{"formula": "zinc-blende HgTe", "xc": "GGA-PBE", "V/N [A^3/atom]": 37.0, "expt.": "volume 33.70 Å³/atom (diffraction)"}
{"formula": "MoS3SeTa", "sg": "P3m1", "case": "(0001) plane strained biaxially by -0.8%", "xc": "rev-vdW-DF2", "density of states within about 0.2 eV of the Fermi energy [states/eV per atom]": 0.411, "energy difference ΔE with respect to the unstrained lattice [meV/atom]": 2.148, "half-trace of the in-plane stress tensor (compression negative) [GPa]": -2.046}
{"formula": "O5SnW", "sg": "I4mm", "xc": "GGA-PBEsol", "V/N [A^3/atom]": 19.0}
{"formula": "Pb2TiSnO6", "sg": "I4/mmm", "xc": "optB88-vdW", "calculated E_gap [eV]": 2.37}
{"formula": "WSiC2", "sg": "Pmn21", "case": "+1.5% biaxial strain in the (010) plane", "xc": "GGA-PBEsol", "cell parameter a [Å]": 3.130, "length of lattice vector b [Å]": 6.547, "c-axis lattice parameter [Å]": 4.557, "theoretical density [g/cm^3]": 8.393, "average nearest-neighbor distance ⟨d_NN⟩ [Å]": 1.923, "minimum first-shell coordination distance d_min of C [Å]": 1.892}
{"formula": "Ge2HfO6Zr", "sg": "Pmm2", "xc": "optB88-vdW", "electron effective mass m* [m0]": 0.53}
{"formula": "Ge2NbTi", "sg": "Pmmm", "xc": "GGA-PBE", "V/N [A^3/atom]": 16.6}
{"formula": "Al2As4Ga3InP2", "sg": "P1", "case": "P1 ordering, 43% unlike pairs", "xc": "GGA-PBEsol", "theoretical density [g/cm^3]": 4.511, "average nearest-neighbor distance ⟨d_NN⟩ [Å]": 2.412, "cell parameter a [Å]": 6.939, "length of lattice vector b [Å]": 8.015, "c-axis lattice parameter [Å]": 10.58}